First-principles data

PtV2 (space group Fmmm)
functional: PBEsol
mass per unit volume: 11.98 g cm⁻³
mean nearest-neighbour distance: 2.647 Å
a-axis lattice constant: 3.716 Å
length of lattice vector b: 3.770 Å
lattice constant c: 11.75 Å
avg. NN distance at the Pt site (12 neighbors): 2.687 Å

FePdOTe (space group P4/nmm), P = 3 GPa
functional: PBEsol+SOC
total magnetic moment per atom: 0.75 μB per atom

CuC4N3 (space group Ima2)
functional: HSE06+D3
remark: without LO-TO splitting
highest phonon wavenumber at q = 0 (without LO–TO splitting): 2389 1/cm

GaSnSr2Si (space group Pm)
functional: r2SCAN
atomic volume: 27.8 Å³/atom

Bi3AgO6 (space group P2/m)
functional: HSE06
avg. NN distance at the Ag site (4 neighbors): 1.983 Å

titanium nitride iodide (TiNI) (space group P4/nmm)
functional: HSE06+D3(BJ)
theoretical E_g: 1.21 eV

Ga5InAs6 (space group P3m1), cell parameters taken from InGa5P6
functional: r2SCAN
lowest ω_opt(Γ) (< 0 if imaginary): 28.65 1/cm

InZnPdBa (space group R3m)
functional: PBEsol
DOS near E_F (about ±0.2 eV): 0.560 states/eV per atom
mean Fermi speed: 4.643 10⁵ m/s

Al2GeS (space group I-42d), -1% biaxial strain in the (110) plane
functional: HSE06
a-axis lattice constant: 5.560 Å
lattice constant c: 11.21 Å
mass per unit volume: 3.040 g cm⁻³
mean nearest-neighbour distance: 2.407 Å
shortest bond length from Ge to its first coordination sphere: 2.412 Å
longest Ge bond length in the first coordination shell: 2.420 Å

Ni2P (space group I4/mcm), at 8 GPa
functional: HSE06
lowest ω_opt(Γ) (< 0 if imaginary): 16.07 1/cm

Pt2Te2SeS (space group Pm)
functional: LDA
remark: doubtful: it relaxed to a cell whose proportions differ from the given one's by over 8%
formation energy: -0.39 eV atom⁻¹

Ga3SbN3As (space group P3m1), on the lattice of Ga3AlN3As
functional: HSE06
DOS near E_F (about ±0.2 eV): 0.068 states/eV per atom

NiCu3La6 (space group Amm2), uniaxial [010] strain of +1%
functional: r2SCAN
longest Ni bond length in the first coordination shell: 3.175 Å
average lateral strain: -0.353 %

ZrSe2Br2 (space group C2/m), -1.2% equibiaxial strain in (001)
functional: rVV10
E(ε) − E(0): 2.211 meV/atom
half-trace of the in-plane stress tensor (compression negative): -1.077 GPa

ordered Sr0.5Ca0.5S0.5Se0.5 (space group R3m)
functional: revM11
theoretical minimum direct band gap: 8.827 eV

SnZnSe2 (space group P63mc)
functional: r2SCAN
electron effective mass: 0.40 mₑ

MoZnN2 (space group P63mc)
functional: HSE06
remark: doubtful
theoretical minimum direct band gap: 2.034 eV

ordered AlAs0.5Sb0.5 (space group P3m1), -0.5% equibiaxial strain in (0001)
functional: LDA+SOC
E(ε) − E(0): 0.588 meV/atom
half-trace of the in-plane stress tensor (compression negative): -0.702 GPa

KRbCsSb (space group F-43m)
functional: PET-OMat-S+D3(BJ) (machine-learned potential)
atomic volume: 41.3 Å³/atom

SnZrBa2O6 (space group Fm-3m)
functional: r2SCAN+rVV10
theoretical E_g: 4.85 eV
experiment: BaZr0.5Sn0.5O3 (alloy, Pm-3m): band gap = 4.2 eV (UV-vis diffuse reflectance at room temperature)

Ni3MnS4 (space group P-43m), -0.75% equibiaxial strain in (110)
functional: r2SCAN
mass per unit volume: 4.516 g cm⁻³
mean nearest-neighbour distance: 2.156 Å
shortest bond length from Mn to its first coordination sphere: 2.140 Å
longest Mn bond length in the first coordination shell: 2.141 Å
strain perpendicular to the (110) plane: 0.667 %

Sn7Sb (space group I-42m)
functional: LDA
lowest ω_opt(Γ) (< 0 if imaginary): 33.46 1/cm

AlGa2BAs4 (space group R3m)
functional: r2SCAN+D3(BJ)
remark: doubtful: it includes the strain energy of another functional's geometry
formation energy: -0.24 eV atom⁻¹

Mo3NbW (space group R3m)
functional: OFR2
atomic volume: 15.9 Å³/atom